Simulation summary

Ca3DyAlTi3O12 [Pc], (11-3) surface by r2SCAN meta-GGA → E_surf 1.4 J/m^2
V3Co2Si [Fd-3m] by r2SCAN meta-GGA → site magnetic moment (max.) 0.81 μB, saturation magnetisation μ_0M_s 0.64 T, absolute spin polarisation at the Fermi level 98 %, magnetic energy difference ΔE = E_other − EFM (lowest-energy other order) 14 meV per magnetic atom
SrNbO2 [I4/mmm] by r2SCAN meta-GGA → theoretical VBM–CBM gap 0.0 eV
GaReI6 [P-1] by r²SCAN+rVV10 → cell volume per atom 40 Å^3/atom
MnPdGe [P-62m] by r2SCAN meta-GGA → cell volume per atom 15 Å^3/atom; vs lab value: volume = 15.17 Å³/atom (diffraction)
Ti4CO4 [P-3] by r²SCAN+rVV10 → net spin moment 0.0 μ_B/atom
Ru2O5 [Pbcm] by r2SCAN meta-GGA → density 6.31 g/cm^3, energy relative to the most stable decomposition products 0 meV atom⁻¹, energy of cohesion 4.86 eV atom⁻¹, DOS at EF 0.05 per eV per atom
YIrO4 [P21/c] by r2SCAN meta-GGA → E_f -2.1 eV atom⁻¹
Ti3MoN5 [Amm2] by r2SCAN meta-GGA → density 5.58 g/cm^3, energy of cohesion 6.27 eV atom⁻¹, DOS at EF 0.33 per eV per atom
Hf3Si5 [I41/amd] by r2SCAN meta-GGA → net spin moment 0.0 μ_B/atom
Ni2Au [Fd-3m] by r2SCAN meta-GGA (remark: the magnetic order is undecided) → net spin moment 0.4 μ_B/atom
ZrAsSe [Immm], (001) surface by r²SCAN+D4 → E_surf 0.8 J/m^2
MgAl2Se4 [R-3m] by r²SCAN+rVV10 → net spin moment 0.0 μ_B/atom
Fe4Al3Ge [I4/mmm] by r2SCAN meta-GGA → E_f -0.1 eV atom⁻¹
AuCrS2 [P63/mmc] by r2SCAN meta-GGA → energy of the lowest non-altermagnetic order relative to the lowest altermagnetic order 3.7 meV per magnetic atom
KNaBaSrIr6Ge6 [Pmm2] by r2SCAN meta-GGA → theoretical VBM–CBM gap 0.0 eV